We ran r2SCAN+rVV10 on the (101) surface of InSe (space group I41/a) and found that its WF is 4.92 eV. Experimentally, InSe (R3m) has a work function of 4.5 eV ((001) face, XPS secondary-electron cutoff).
When Al2 O6 Ru1 V1 (space group C2) is calculated with r2SCAN+U, the ρ is 5.40 g/cm³, the decomposition energy ΔEd (compound minus competing phases) is 50 meV atom⁻¹ and the D(EF) is 0.11 per eV per atom.